First-principles data

Q: What does rev-vdW-DF2 give for lithium iodide (LiI) in P-3m1 (remark: without LO-TO splitting)?
A: The highest Γ-point phonon frequency is 296 cm^-1.
In experiments on LiI (Fm-3m), the highest zone-centre phonon is 144 cm⁻¹ (film, far-infrared transmission).

Q: What does DFT (r2SCAN) give for YAu2Ge2 in I4/mmm (at 3 GPa) (remark: without LO-TO splitting)?
A: The highest Γ-point phonon frequency is 301 cm^-1.

Task: estimate the r2SCAN+D3(BJ) result for titanium nitride bromide (TiNBr) in R-3m (uniaxial strain ∥ [11-20]: -1%) (remark: without LO-TO splitting).
Answer: highest Γ-point phonon frequency 644 cm^-1

Q: What does rVV10 give for ordered HfS0.5SeTe0.5 in P3m1 (uniaxial strain ∥ [11-20]: +0.75%) (remark: without LO-TO splitting)?
A: The highest Γ-point phonon frequency is 279 cm^-1.

Task: estimate the DFT (r2SCAN) result for Sn8PbSi in I-4 (remark: without LO-TO splitting).
Answer: highest Γ-point phonon frequency 312 cm^-1

Task: estimate the DFT (r2SCAN) result for NaCuHgSnSe4 in I-4 (ε_biax = -2.4% in the (110) plane) (remark: without LO-TO splitting).
Answer: highest Γ-point phonon frequency 243 cm^-1

Task: estimate the MACE-MPA-0 (machine-learned potential) result for TiNiGa in P-62m (under biaxial strain of +1% in the (10-10) plane, other dimensions fixed) (remark: without LO-TO splitting).
Answer: highest Γ-point phonon frequency 232 cm^-1

Task: estimate the DFT (r2SCAN) result for zinc tin diphosphide (ZnSnP2) in R3m (constrained to the ZnSnAs2 lattice) (remark: without LO-TO splitting).
Answer: highest Γ-point phonon frequency 307 cm^-1